Simulation summary

[PBEsol] OSn, neutral O-site vacancy in a sheet, 36-atom cell: calculated widest gap in the density of states around EF = 1.367 eV, calculated highest occupied to lowest unoccupied eigenvalue gap = 1.367 eV
[r2SCAN] GeO4Sn (space group P2/c, No. 13), neutral Ge-site vacancy, 24-atom cell: calculated widest gap in the density of states around EF = 1.211 eV, calculated highest occupied to lowest unoccupied eigenvalue gap = 0.372 eV
[PBEsol0] As4In5P (space group Cm, No. 8): calculated widest gap in the density of states around EF = 1.123 eV, calculated highest occupied to lowest unoccupied eigenvalue gap = 1.123 eV
[r²SCAN+D3(BJ)] Li2O (space group R-3m, No. 166), Li-site Zn, under +1.6% of biaxial strain in the (111) plane, 1 in 16: calculated widest gap in the density of states around EF = 3.770 eV, calculated highest occupied to lowest unoccupied eigenvalue gap = 0.000 eV; vs measured: undoped Li2O (Fm-3m): band gap 8.0 eV
[r2SCAN] Ba2O6TiZr (space group P4mm, No. 99): calculated widest gap in the density of states around EF = 2.739 eV, calculated highest occupied to lowest unoccupied eigenvalue gap = 2.739 eV; vs measured: Ba2O6TiZr (alloy, Pm-3m): band gap 3.3 eV (diffuse reflectance)
[HSE06] B3As2Sb (space group P3m1), neutral As vacancy (site 1 of 2), 24-atom cell: calculated widest gap in the density of states around EF = 1.566 eV, calculated highest occupied to lowest unoccupied eigenvalue gap = 1.566 eV, total spin moment per cell = 1 μB, largest on-site spin moment = 0.329 μB
[HSE06] I4PbSn (space group R-3m, No. 166), I-site Te (next to 3 Pb), 6.25% Te (remark: doubtful: the moment doesn't fit the electron count, so bands are partly filled on this k-mesh): calculated widest gap in the density of states around EF = 2.154 eV, calculated highest occupied to lowest unoccupied eigenvalue gap = 0.000 eV, total spin moment per cell = 0.749 μB, largest on-site spin moment = 0.221 μB
[LDA] AlSb (space group F-43m, No. 216), Al-site Ga, 1 in 27: calculated widest gap in the density of states around EF = 1.067 eV, calculated highest occupied to lowest unoccupied eigenvalue gap = 1.067 eV; vs measured: undoped AlSb (F-43m): band gap 1.63 eV (300 K, bulk)
[HSE06] Ge3N8Si2Sn (space group Pm, No. 6), neutral N-site vacancy (site 8 of 8), 28-atom cell (remark: doubtful): calculated widest gap in the density of states around EF = 1.721 eV, total spin moment per cell = 0.033 μB, largest on-site spin moment = 0.003 μB
[PW91] GeSi2N4 (space group Pm), Sb substituting for Si (site 3 of 4), 8.33% Sb: calculated widest gap in the density of states around EF = 1.875 eV, calculated highest occupied to lowest unoccupied eigenvalue gap = 0.000 eV
[PBE+D3(BJ)] Ba2O3Sr (space group P-3m1, No. 164), Ba-site La, 25% La: calculated widest gap in the density of states around EF = 2.107 eV, calculated highest occupied to lowest unoccupied eigenvalue gap = 0.000 eV
[PBE] S3Se5W4 (space group Pm, No. 6): calculated widest gap in the density of states around EF = 0.819 eV, calculated highest occupied to lowest unoccupied eigenvalue gap = 0.819 eV
[LDA] SnSSe (space group P21/m), Al substituting for Sn, 25% Al: calculated widest gap in the density of states around EF = 0.432 eV, calculated highest occupied to lowest unoccupied eigenvalue gap = 0.000 eV; vs measured: SnSSe (alloy, P-3m1): band gap 1.59 eV (nanostructure, diffuse reflectance)
[HSE06@PBE] Li2NbO6Ta (space group R3, No. 146): calculated widest gap in the density of states around EF = 5.554 eV, calculated highest occupied to lowest unoccupied eigenvalue gap = 5.554 eV
[PBE] Br2CuLi (space group Pmn21, No. 31), Cu-site Cd, 25% Cd (remark: doubtful): calculated widest gap in the density of states around EF = 0.595 eV
[PBE] O4SiTi (space group P2, No. 3), neutral Ti-site vacancy (site 2 of 2), 36-atom cell: calculated widest gap in the density of states around EF = 2.789 eV, calculated highest occupied to lowest unoccupied eigenvalue gap = 0.107 eV